When CuCrZrS₄ [No. 10] is calculated with r²SCAN, the atomic volume is 18 Å³ per atom. As measured, PbUTe2O8 (P21/c) has a volume of 15.80 Å³/atom (diffraction). When PbUTe₂O₈ [No. 14] is calculated with r²SCAN+rVV10, the atomic volume is 15 Å³ per atom.